Calculated properties

compound; space group; case; method; remark; VBM depth below vacuum [eV]; experimental value
Zn2SeTe; P3m1; (11-20) surface, 10.3 Å film; HSEsol; -; 5.94; -
zinc-blende InP; F-43m; (110) surface, 10.5 Å film; HSEsol; -; 5.65; ionisation energy = 5.69 eV ((110) face, photoelectric threshold)
wurtzite CdTe; P63mc; (11-20) surface, 9.3 Å film; HSE06@PBE; -; 5.87; CdTe (F-43m): ionisation energy = 5.78 eV
Ga3As2P; I-4m2; (100) face, 6.0-Å-thick slab; GGA-PBE; -; 5.09; -
Ga2TeSe; Cm; ultrathin sheet, N = 2 layers; HSE06@PBE; doubtful; 5.65; -
monoclinic hafnia; P2_1/c; (010) face, 10.4-Å-thick slab; PBE0@PBE; -; 5.28; -
rocksalt sodium chloride; -; (110) face, 15.8-Å-thick slab; GGA-PBEsol; -; 6.24; NaCl (Fm-3m): ionisation energy = 8.54 eV (photoelectric threshold)
ferroelectric lithium tantalate; -; (11-20) face, 10.4-Å-thick slab; GGA-PBE; -; 6.65; -
clausthalite (lead selenide); -; (110) face, 8.8-Å-thick slab; HSE; -; 5.13; -
Al4PAsSb2; Cm; (010) surface, 8.3 Å film; r²SCAN; -; 5.36; -
ScAlN2; R-3m; (11-20) face, 7.6-Å-thick slab; SCAN; -; 3.90; -
WMoTe4; Cm; ultrathin sheet, N = 4 layers; r2SCAN+rVV10; doubtful; 4.99; -
Rb2S3; Cmc21; (100) surface, 11.0 Å film; GGA-PBE; -; 4.46; -
InGa2Sb2As; P3m1; (11-20) surface, 6.5 Å film; GGA-PBE; -; 4.59; -
SnGeSSe3; Pm; ultrathin sheet, N = 2 layers; rev-vdW-DF2; doubtful; 5.80; -
rocksalt yttrium nitride; Fm-3m; (110) face, 3.5-Å-thick slab; GGA-PBE; -; 2.71; -